Computed values

Compound, Symmetry, Theory, Remark, Volume [A^3/atom], measured
Ga2AlP2Sb, Fmmm, r2SCAN meta-GGA, -, 19.1, -
Ge5Si, P21, DFT (PBEsol), -, 19.9, -
ZnHgGeTe4, C2, PET-OMAD-S (machine-learned potential), -, 30.4, -
CrPdAs, P-62m, r2SCAN meta-GGA, -, 15.6, -
WP, P-6m2, SevenNet-l3i5 (machine-learned potential), -, 14.5, WP (Pnma): volume 14.39 Å³/atom (diffraction)
Pb2MgGeS4, Pmm2, rSCAN, -, 22.7, -
CrIr2, P-62m, PET-OMat-S (machine-learned potential), -, 13.6, -
Ag3Pt4, I4/mmm, MACE-MPA-0 (machine-learned potential), -, 16.5, -
Li4BaBi2, R-3m, PET-OMat-S+D3(BJ) (machine-learned potential), -, 24.7, -
NbCoPb, F-43m, HISS, -, 17.6, -
Cu4Ni2SiGeO10, Cm, r2SCAN meta-GGA, -, 11.5, -
Sc2ZrNiCu2Al3, Amm2, PET-OMat-S (machine-learned potential), -, 16.5, -
KAg3ZrSe2S2, Cmm2, DFT-LDA, -, 25.2, -
Y2Pt3ZnCd2, Cm, r2SCAN meta-GGA, -, 20.1, -
V3CrMn, Cmcm, r2SCAN+rVV10, -, 12.0, -
Sc8Pt4Cu2ZnCd, P2/m, HSE06 hybrid DFT, -, 18.1, -
Ag2Ga2Te3Se, Fmm2, DFT (PBEsol), -, 28.4, -
BaSrCu2O8, P1, SevenNet-0 (machine-learned potential), doubtful: it relaxed to a cell whose proportions differ from the given one's by over 8%, 14.6, -
CaCu2Zn2, I4/mmm, DFT (PBEsol), -, 17.0, -
InAlGa2P3Sb, Pm, DFT (PBEsol), -, 23.5, -
NbB2, P6_3/mmc, HISS, -, 9.7, -
B8As3P5, Cm, r2SCAN meta-GGA, -, 12.4, -
CaMgF4, P4/mmm, PET-OMAD-S (machine-learned potential), -, 11.6, -
NbV2C2, R-3m, r2SCAN meta-GGA, -, 11.1, -